First-principles data

Na₅Sb₅P₆H₂ [Cm, monoclinic] by GGA-PBE => atomic volume 23.8 Å3/atom
InB₃Sb₄ [R3m, rhombohedral] by r²SCAN => atomic volume 22.5 Å3/atom
ZrWO₅ [I4mm, tetragonal] by GGA-PBEsol => atomic volume 19.5 Å3/atom
NbWS₄ [Cm, monoclinic], (100)-plane biaxial strain: +1.2% by GFN1-xTB (tight binding) => atomic volume 16.6 Å3/atom
LiMnPO4 [I-4] by PW91 => atomic volume 12.7 Å3/atom; vs experimental value: LiMnPO4 (Pnma): volume 10.81 Å³/atom (diffraction)
Au₂AlPbO₄ [P-6m2, hexagonal], (0001)-plane biaxial strain: +1% by PET-OMat-S (machine-learned potential) => atomic volume 14.4 Å3/atom
Dy₂Ni₆Tl₃ [R-3c, rhombohedral] by GGA-PBE => atomic volume 17.4 Å3/atom
In2GaAsSb2 [Pmn21] by r²SCAN => atomic volume 30.8 Å3/atom
ordered Sr₀.₅Ca₀.₅TiO₃ [Fm-3m, cubic] by SevenNet-0 (machine-learned potential) => atomic volume 12.0 Å3/atom
CuZr [Cmcm, orthorhombic] by PET-OMat-S (machine-learned potential) => atomic volume 17.5 Å3/atom
SnCdO₂ [P4mm, tetragonal] by rVV10 => atomic volume 18.0 Å3/atom
ordered MgSi₀.₅Ge₀.₅N₂ [Pc, monoclinic], (010)-plane biaxial strain: +0.75% by GGA-PBEsol => atomic volume 11.3 Å3/atom